Computed values

wurtzite ZnSe (space group P63mc) / PBE+D3(BJ) / C$_{33}$: 122.6 GPa / C$_{44}$: 21.85 GPa / ν (Hill average): 0.315 / isotropic aggregate V$_P$: 4.326 km/s / polycrystalline shear wave velocity: 2.248 km/s / Debye temperature (elastic): 264.5 K; vs experiment: ZnSe (F-43m): Poisson's ratio = 0.28 (polycrystal, CVD), longitudinal speed of sound = 4.37 km/s, transverse speed of sound = 2.46 km/s, Debye temperature = 276 K
SrAlSiH (space group P3m1, #156) / r²SCAN / C$_{33}$: 72.11 GPa / C$_{44}$: 42.78 GPa / ν (Hill average): 0.186 / isotropic aggregate V$_P$: 6.091 km/s / polycrystalline shear wave velocity: 3.783 km/s / Debye temperature (elastic): 464.2 K
h-gallium telluride / r2SCAN+D3(BJ)-ATM / C$_{33}$: 26.15 GPa / C$_{44}$: 7.70 GPa / ν (Hill average): 0.230
K$_2$IBr (space group P4/mmm, #123) / PBE+D3 / C$_{33}$: 36.02 GPa / C$_{44}$: 2.98 GPa
boron nitride (space group P$\bar{6}$m2, #187) / GFN1-xTB (tight binding) / C$_{33}$: 9.91 GPa / C$_{44}$: 0.39 GPa
TiO2 (space group P42/mnm), on the lattice of SnO2 / PBEsol / C$_{33}$: 234.2 GPa / C$_{44}$: 83.84 GPa / ν (Hill average): 0.167 / isotropic aggregate V$_P$: 7.162 km/s / polycrystalline shear wave velocity: 4.528 km/s / Debye temperature (elastic): 644.1 K; vs experiment: unstrained TiO2 (P42/mnm): Debye temperature = 781 K (from elastic constants, from Voigt-Reuss-Hill speeds of measured elastic constants); unstrained TiO2 (rutile, P42/mnm): C33 = 484 GPa (single crystal, 293 K), C44 = 124 GPa (298 K), Poisson's ratio = 0.28, longitudinal speed of sound = 9.2 km/s (single crystal, 298 K, Hill average from single-crystal constants, Brillouin scattering), transverse speed of sound = 5.15 km/s (polycrystal)
CSi$_3$ (space group R$\bar{3}$m, #166) / LDA / C$_{33}$: 218.1 GPa / C$_{44}$: 9.21 GPa / ν (Hill average): 0.375 / Vickers hardness H$_V$ from an empirical formula: 5.374 GPa
CsCdSb (space group P4/nmm) / PBEsol / C$_{33}$: 26.25 GPa / C$_{44}$: 6.47 GPa / ν (Hill average): 0.271 / isotropic aggregate V$_P$: 2.401 km/s / polycrystalline shear wave velocity: 1.345 km/s / Debye temperature (elastic): 135.8 K
BiSbSTe2 (space group R3m) / optB88-vdW / C$_{33}$: 31.88 GPa / C$_{44}$: 16.31 GPa / ν (Hill average): 0.249
SiSSe (space group P3m1, #156) / optB88-vdW / C$_{33}$: 37.05 GPa / C$_{44}$: 10.25 GPa / ν (Hill average): 0.235
GaP (space group P-6m2) / r2SCAN+rVV10 / C$_{33}$: 12.65 GPa / C$_{44}$: 9.02 GPa / ν (Hill average): 0.246; vs experiment: GaP (F-43m): Poisson's ratio = 0.31 (single crystal)
WMoTe$_4$ (space group P$\bar{6}$m2, #187) / rev-vdW-DF2 / C$_{33}$: 42.53 GPa / C$_{44}$: 13.53 GPa / ν (Hill average): 0.226
Ga2TeSe (space group P-6m2) / PBEsol+D3(BJ) / C$_{33}$: 54.62 GPa / C$_{44}$: 14.39 GPa
sulfur (space group P3$_1$21, #152) / RPBE+D3 (remark: doubtful: it relaxed to a cell whose proportions differ from the given one's by over 8%) / C$_{33}$: 112.8 GPa / C$_{44}$: 6.73 GPa / ν (Hill average): 0.251 / isotropic aggregate V$_P$: 3.465 km/s / polycrystalline shear wave velocity: 1.999 km/s / Debye temperature (elastic): 220.7 K; vs experiment: S (Fddd): Debye temperature = 165 K (for 0 to 10 K); S (amorphous, glassy): Poisson's ratio = 0.379 (273 K)
trigonal tellurium / PBE / C$_{33}$: 63.10 GPa / C$_{44}$: 29.26 GPa / ν (Hill average): 0.213 / isotropic aggregate V$_P$: 2.585 km/s / polycrystalline shear wave velocity: 1.561 km/s / Debye temperature (elastic): 157.0 K; vs experiment: C33 = 71.7 GPa (single crystal), C44 = 30.94 GPa (trigonal, single crystal, 298 K), Poisson's ratio = 0.33 (hexagonal), longitudinal speed of sound = 2610 m/s (hexagonal, 293 K), transverse speed of sound = 1.41 km/s (polycrystal, 98% dense, ultrasonic pulse-echo), Debye temperature = 153 K (trigonal)
AlBNSb (space group P3m1, #156) / r²SCAN / C$_{33}$: 268.7 GPa / C$_{44}$: 20.99 GPa / ν (Hill average): 0.308
2H-CuGaO2 (space group P63/mmc) / PBE / C$_{33}$: 446.2 GPa / C$_{44}$: 30.94 GPa / ν (Hill average): 0.326 / isotropic aggregate V$_P$: 6.150 km/s / polycrystalline shear wave velocity: 3.122 km/s / Debye temperature (elastic): 463.2 K
ilmenite-type magnesium metastannate (space group R$\bar{3}$, #148) / r2SCAN+D3(BJ) / C$_{33}$: 251.1 GPa / C$_{44}$: 79.71 GPa / ν (Hill average): 0.275 / isotropic aggregate V$_P$: 7.020 km/s / polycrystalline shear wave velocity: 3.910 km/s / Debye temperature (elastic): 579.8 K
InAlO$_3$ (space group R32, #155) / PBE / C$_{33}$: 285.2 GPa / C$_{44}$: 75.58 GPa / ν (Hill average): 0.304 / isotropic aggregate V$_P$: 7.201 km/s / polycrystalline shear wave velocity: 3.823 km/s / Debye temperature (elastic): 573.5 K
zirconium dioxide (space group P4$_2$/nmc, #137) / PBE / C$_{33}$: 262.8 GPa / C$_{44}$: 8.01 GPa / ν (Hill average): 0.373 / isotropic aggregate V$_P$: 6.257 km/s / polycrystalline shear wave velocity: 2.819 km/s / Debye temperature (elastic): 418.2 K; vs experiment: Poisson's ratio = 0.31 (298 K, partially stabilised with 3 mol% Y2O3); ZrO2 (phase not stated): longitudinal speed of sound = 7020 m/s (ceramic, sample density 5.70 g/cm3), transverse speed of sound = 3660 m/s, or 3.66 km/s (ceramic, sample density 5.70 g/cm3)
Rb$_3$Cl$_2$Br (space group P$\bar{6}$m2, #187) / PBE / C$_{33}$: 29.62 GPa / C$_{44}$: 6.79 GPa
ScInN$_2$ (space group P3m1, #156) / PBE / C$_{33}$: 154.9 GPa / C$_{44}$: 45.32 GPa / ν (Hill average): 0.334 / isotropic aggregate V$_P$: 6.093 km/s / polycrystalline shear wave velocity: 3.041 km/s / Debye temperature (elastic): 407.8 K
Zn$_2$STe (space group P3m1, #156) / PBEsol / C$_{33}$: 122.5 GPa / C$_{44}$: 21.65 GPa / ν (Hill average): 0.305 / isotropic aggregate V$_P$: 4.321 km/s / polycrystalline shear wave velocity: 2.287 km/s / Debye temperature (elastic): 265.9 K
rutile niobium dioxide (space group P4$_2$/mnm, #136) / PBEsol / C$_{33}$: 366.5 GPa / C$_{44}$: 92.19 GPa